orthorhombic GeSe, two-dimensional crystal, 1 layer by HSE06@PBE -> calculated energy band gap 1.60 eV; vs experiment: GeSe (Pnma): band gap = 1.26 eV (nanostructure, 4 layers, diffuse reflectance)
Ga7Al7Sb2As12 (P1, #1), close pair by LAK (remark: doubtful: it includes the strain energy of another functional's geometry) -> defect–defect interaction energy (negative if attractive) 0.069 eV
Li4Mg (C2/m), (100) surface, 6.8 Å film by PBEsol -> calculated energy band gap 0.00 eV
In2S2Se (C2, #5) by PET-OMat-S (machine-learned potential) (remark: without LO-TO splitting) -> maximum zone-center phonon frequency (no LO-TO splitting) 300 cm^-1
wolframite-type ScTaO4, point defect V_O^0 (next to 2 Sc and 1 Ta), 24-atom cell by r2SCAN -> calculated largest energy gap near the Fermi level 3.049 eV, calculated electronic gap between occupied and empty levels 1.223 eV
CdO (P42/mnm, #136), (0 0 1) facet, 7.2 Å film by r2SCAN+rVV10 -> ionization energy 5.94 eV
In4TeSe2S (P3m1, #156), point defect Sb_Se (site 2 of 2), 1 in 8 by PBE+D3 (remark: doubtful) -> M_tot per cell 0.451 μ_B, largest atomic spin magnetic moment 0.038 μ_B
Bi5SbSeTe8, neutral Se-on-Te antisite (site 3 of 8) in a sheet, 30-atom cell by PBEsol -> distance between the outermost atomic planes 7.429 angstrom, mean outward NN displacement Δr around the defect -0.096 angstrom, maximum host-atom displacement 0.137 angstrom
CuAu-ordered GaAs0.5P0.5 by HSE06 -> calculated energy band gap 1.70 eV; vs experiment: GaAs0.5P0.5 (alloy, F-43m): band gap = 2.0 eV (300 K)
PdCrSb2, (10-10) slab, about 7 Å thick, with P for the outermost Sb by PBEsol -> average nearest-neighbor distance 2.494 angstrom, distance between the outermost atomic planes 4.467 angstrom, substituent–host nearest-neighbor distance in the film 2.383 angstrom
Cu2InScO4 (P-3m1), neutral O vacancy (site 1 of 2), 32-atom cell by PBEsol -> maximum host-atom displacement 0.321 angstrom
GeSi2 (P1), In substituting for Si (site 4 of 8), 1 in 16 by PBE -> lattice parameter along the a axis 3.951 angstrom, b 6.830 angstrom, lattice parameter c 10.55 angstrom, average distance from the dopant site to its 4 nearest neighbors 2.569 angstrom, relative variation of the volume per atom 2.589 %
Li5NCl2 (R-3m, #166), point defect O_N, 1 in 4 by SCAN (remark: doubtful) -> M_tot per cell 0.482 μ_B, largest atomic spin magnetic moment 0.010 μ_B
PbSnS2 (R-3m, #166), point defect V_Sn^0, 28-atom cell by PBE -> calculated largest energy gap near the Fermi level 0.261 eV, calculated electronic gap between occupied and empty levels 0.000 eV; vs experiment: undoped PbSnS2 (Pnma): optical gap = 1.05 eV
Cs2YAgF6 (Fm-3m), (110) surface, 10.0 Å film by r2SCAN+D3(BJ) (remark: doubtful: it includes the strain energy of another functional's geometry) -> γ_surf 0.41 J/m²
ordered Si0.5Ge0.5 (P-3m1, #164), (11-20) facet, 11.9 Å film, hydrogen-capped by HSEsol -> calculated energy band gap 1.50 eV; vs experiment: Si0.5Ge0.5 (alloy, amorphous): optical gap = 1.45 eV (film, hydrogenated a-Si,Ge:H, about 50 at.% Ge, glow discharge, Tauc plot)